Calculated properties

Formula	Symmetry	Case	Method	Remark	Result	experiment
ordered Hf₀.₈Zr₀.₂N(001) slab	I4/m	-	r²SCAN	-	work function 2.15 eV	-
Th2N2Te	I4/mmm	-	HSE	-	calculated least direct gap 2.38 eV	-
HfSnO₄	Cmmm	-	HSE06, on the structure from r2SCAN	-	electronic permittivity in HSE06 3.96	-
SrCaMnO4	I4mm	-	r2SCAN+U	-	volume 12.2 Å³/atom	-
La₃Mg₂Ga₉	Immm	-	Meep, on r2SCAN	-	wire-grid extinction ratio at 248 nm 23.0 dB; wire-grid transmittance at 248 nm 52 %	-
MnAl₃	I4/mmm	-	r2SCAN+rVV10	-	formation energy -0.22 eV/atom	MnAl3 (phase not stated): formation enthalpy -15.3 kcal/mol (298 K)
MoPd₃(100) slab	Pmmn	-	r²SCAN	-	surface energy 1.93 J/m2	-
Rb₂Sn₂O₃	I2₁3	-	r2SCAN+rVV10	-	density 4.81 g/cm³; energy above competing phases -54 meV/atom; cohesive energy 4.07 eV/atom	-
LiCuO(110) slab	I4/mmm	-	r2SCAN+U	-	ionization potential 4.28 eV	-
Rb3LaF6	P21/c	-	r²SCAN	-	calculated least direct gap 6.84 eV	-
GdMnSi	P4/nmm	-	r2SCAN+rVV10	-	spin polarisation of the current 16 %; root-mean-square Fermi velocity 2.06 10⁵ m/s; lowest plasma frequency of any direction 1.47 eV; resistivity times mean free path 49.2 10⁻¹⁶ Ω m²; resistivity times mean free path, along the best axis 46.2 10⁻¹⁶ Ω m²; resistivity times mean free path, along the worst axis 50.8 10⁻¹⁶ Ω m²	-
CoNi6Al	P4/mmm	-	r²SCAN	-	magnetic moment 0.66 μB/atom	-
YAg₄Al₂(110) slab	I4/mmm	-	r²SCAN	-	surface energy 1.05 J/m2	-
Co₂Ge₃(111̄) slab	C2/c	-	r²SCAN	-	work function 4.40 eV	-
Ba₃V₂O₈(0001) slab	R3̄m	-	r2SCAN+rVV10	-	ionization potential 4.74 eV	-
ZrB12	Fm-3m	-	r²SCAN	-	resistivity at 300 K of a square wire 8 nm wide in r2SCAN, with any correction for spin-orbit coupling 29.1 μΩ cm; Drude lifetime of the electrons at 300 K in r2SCAN, with any correction for spin-orbit coupling 5.6 fs; phonon-limited resistivity at 77 K by Ziman's formula 3.22 μΩ cm; plasma energy in r2SCAN, with any correction for spin-orbit coupling 6.63 eV; rise of the phonon-limited resistivity with temperature at 300 K in r2SCAN, with any correction for spin-orbit coupling 0.392 % per K; ratio of the highest to the lowest resistivity by direction in r2SCAN, with any correction for spin-orbit coupling 1.00	-
Ca3Ni4Si4	Immm	(101) surface, no spin	GGA-PBEsol	-	surface energy 1.24 J/m2	-
Fe₁₃Si₂	P1̄	-	r2SCAN+DMFT at 600 K with a fixed double counting, paramagnetic, with an assumed rate for phonons	-	paramagnet's resistivity at 600 K by DMFT 107 μΩ cm; paramagnet's Seebeck coefficient at 600 K by DMFT -5 μV/K	-
Heusler Co₂MnGa	-	-	r²SCAN	-	formation energy -0.22 eV/atom	formation enthalpy -120 kJ/mol (powder, 298 K, high-temperature direct synthesis calorimetry)
AgZnGaS₃	Cm	-	HSE06, of the electrons alone, at long wavelengths	-	birefringence 0.039; refractive index 2.362	-
Ag₂BeSnTe₄	I4̄2m	-	HSE	-	calculated least direct gap 0.37 eV; calculated band gap with spin-orbit coupling 0.12 eV; density 5.85 g/cm³; energy above competing phases 34 meV/atom	-
Fe₅Ni	Cmmm	-	r2SCAN, for the best-conducting or the mean polarisation	above a zero of ε1 at 7.08 eV that is too damped to count	energy of the lowest plasmon for the best-conducting or the mean polarisation 16.04 eV	-
Er₅Rh₂O₁₂	C2/m	-	r²SCAN	-	bulk modulus 175 GPa	-
La₃OsSi₂	Pnma	-	isotropic Eliashberg theory in r2SCAN	-	superconducting temperature by isotropic Eliashberg theory 10.5 K	-